Simulation summary

NiSbS (space group P213), Fe substituting for Ni, 1 in 8 by DFT-PBE (remark: doubtful) → lattice constant a 5.939 Å, mean distance from the doped site to its 6 nearest neighbours 2.424 Å, change in volume per atom -0.890 %
BiTl (110) (space group #216), 12.4 Å thick by DFT (LDA) (remark: doubtful: it includes the strain energy of another functional's geometry) → surface energy 0.36 J/m²
Nb2AsP (space group #44), Se incorporated on the As sublattice, 11.1% Se-doped by revPBE → density of states within about 0.4 eV of the Fermi level 0.269 states/eV per atom
α-quartz SiO2 (space group #154) by DFT-r2SCAN → volume 12.6 Å³ per atom [experiment: volume 12.58 Å³/atom (diffraction)]
SnZrHfGeO8 (space group #47) by DFT-PBEsol → volume 11.8 Å³ per atom
Mg3CdF8 (space group Cmmm) by PBE+D3(BJ) → calculated band gap 4.94 eV
ZnAlGaSe4 (space group I-4), Cd substituting for Ga, 1 in 5 by DFT-r2SCAN → substitution energy 1.46 eV
Au2RbK (110) (space group #225), 11.6 Å thick by PBE+D3 (remark: doubtful: the gap is so narrow that the bands may be crossed or inverted) → calculated smallest direct gap 0.105 eV
TiS2 (space group P-3m1), neutral Ti vacancy, 27-atom cell, S-rich by PET-OMAD-S (machine-learned potential) (remark: doubtful: it includes the strain energy of another functional's geometry) → formation energy 3.32 eV
Si (space group #2), substitutional C atom (site 4 of 4), on 1 of 32 sublattice sites by DFT-PBEsol → lattice constant a 3.787 Å, lattice constant b 6.199 Å, lattice constant c 7.131 Å, mean distance from the doped site to its 4 nearest neighbours 1.976 Å, change in volume per atom -3.965 %
Ge2SSe (space group P21/m), sheet, 1 layer by rev-vdW-DF2 → mean distance to the nearest neighbour 2.468 Å, height between the outermost atoms 2.502 Å, lattice constant a 3.837 Å, lattice constant b 4.264 Å
GeSi2N4 (space group #11), neutral interstitial N, 28 atoms/cell by DFT-PBEsol → net spin moment of the cell 1 μB, largest spin moment on one atom 0.438 μB